Simulation summary

La2NiRhO6 [P2_1/c, monoclinic], double counting: following, kelvin: 600
functional: PBEsol+DMFT at 600 K, paramagnetic
gap of the paramagnet by DMFT: 0.5 eV
paramagnet's largest lasting local moment along one axis by DMFT: 1.8 μB
largest instantaneous local moment along one axis by DMFT: 1.86 μB

BaPt3B2 [P6/mmm, hexagonal]
functional: r2SCAN
shear modulus: 63 GPa
Young's modulus: 168 GPa

Na3Mn2O5 [P1, triclinic]
functional: r²SCAN+U
density: 4.11 g/cm³

NaEuO2 [I4_1/amd, tetragonal]
functional: the Hubbard-I limit (on PBEsol, with multiplets scaled to measurement)
f ion's valence in the Hubbard-I limit: 3
energy to bring an electron from the filled bands into the f shell, in the Hubbard-I limit: 3.2 eV

Ca2Ni3Ge2Si2 [Cmcm, orthorhombic]
functional: r2SCAN
formation energy: -0.58 eV per atom

Sm2Rh11 [P-3m1]
functional: PBE
formation energy: -0.24 eV per atom

Zr2Mn3Si [R-3m, rhombohedral]
functional: r2SCAN
density: 6.59 g/cm³
energy above competing phases: 76 meV/atom
cohesive energy: 4.68 eV/atom
states at Fermi level: 0.71 per eV per atom

Cs7Ni2F11 [Cmmm]
functional: r²SCAN+U
largest atomic moment: 1.74 μB
magnetisation: 0.00 T
lead of parallel spins over the best other order: -33 meV per magnetic atom

TlMn3AlO8 [R-3m, rhombohedral]
functional: r²SCAN+rVV10
formation energy: -2.15 eV per atom

PTe3 [R-3m]
functional: r²SCAN+rVV10
density: 5.72 g/cm³
energy above competing phases: 198 meV/atom
cohesive energy: 2.57 eV/atom
states at Fermi level: 0.42 per eV per atom

CuIrS3 [Pmma, orthorhombic]
functional: r2SCAN
formation energy: -0.38 eV per atom

Zr2BS [R-3m, rhombohedral]
functional: r2SCAN
density: 5.68 g/cm³
energy above competing phases: -27 meV/atom
cohesive energy: 6.49 eV/atom
states at Fermi level: 0.31 per eV per atom

cesium vanadium trichloride (CsVCl3) [P6_3/mmc, hexagonal]
functional: r²SCAN+U
volume: 28.0 Å³ per atom
measured: volume 27.28 Å³/atom (diffraction)

TlInBr2 [R-3m, rhombohedral]
functional: DD-RSH-CAM with spin-orbit coupling
computed band gap: 2.40 eV

Li2OH3F3 [Cmc2_1, orthorhombic]
functional: PBE
density: 1.77 g/cm³
energy above competing phases: 21 meV/atom
cohesive energy: 3.86 eV/atom

Fe2O2(OH)Cl [Pmn2_1, orthorhombic]
functional: r²SCAN+U+rVV10
density: 3.61 g/cm³